First-principles data

| Formula | Symmetry | System | experiment | Functional | Calculated direct band gap [eV] |
|---|---|---|---|---|---|
| ZrSe2 | R-3m, no. 166 | 2D slab, 3 layers | bulk ZrSe2 (P-3m1): smallest direct gap 1.61 eV | N12-SX | 1.965 |
| Sb2Se3 | P21/m, no. 11 | (010) slab, 8.0 Å film | bulk Sb2Se3 (phase not stated): smallest direct gap 1.17 eV (polycrystal, stoichiometric) | HISS | 2.166 |